Boltzmann equation in the hybrid HSE06 run on chalcopyrite AgInTe2, temperature: 300 finished: orientationally averaged κ_ph at room temperature from the BTE with HSE06 force constants = 2.34 W/m-K, lowest principal lattice thermal conductivity (LTC) at room temperature from an HSE06 phonon BTE calculation = 2.31 W/m-K, anisotropy factor κ_lat(max)/κ_lat(min) at room temperature from the BTE with the HSE06 hybrid functional = 1.04, average fractional linewidth Γ/ω at room temperature from the HSE06 phonon BTE = 4.20 %, relative coherence contribution to the lattice thermal conductivity at room temperature (BTE, HSE06) = 4.00 % [measured: thermal conductivity = 1.57 W/(m K) (polycrystal, 295 K, less the electrons' part, laser flash)]
r²SCAN run on Ti2Ni2Sn(1 0 1) (space group P42/mnm), alternative termination, non-spin-polarized finished: work function φ = 4.25 eV
r²SCAN run on PbIn8O8 (space group Fm-3m) finished: color coordinate difference a* − b* = 44
r²SCAN+DMFT at 600 K with no U on the anions run on double perovskite Tl2NiMnO6, double counting: following, bands: r2scan, kelvin: 600, wavelength: 633 finished: R(633 nm) from DMFT = 31 %, absorption coefficient at a wavelength of 633 nm from dynamical mean-field theory = 14.6 per μm, DMFT absorption onset (α = 5 μm⁻¹) in the insulating state = 1.4 eV, DMFT solar absorptance of an insulating film 200 nm thick = 72 %
r²SCAN+rVV10 run on CsPdH3(0 0 1) (space group Immm) finished: surface energy σ = 0.16 J/m2
r²SCAN+rVV10 run on BaSn7S8(01-12) (space group R3) finished: surface energy σ = 0.40 J/m2
r²SCAN run on CuGaGeSiAs2P2(1 1 0) (space group P1) (remark: may be polar) finished: surface energy σ = 0.99 J/m2
r²SCAN run on LiAg2O3 (space group Pmmn) finished: bulk modulus = 81 GPa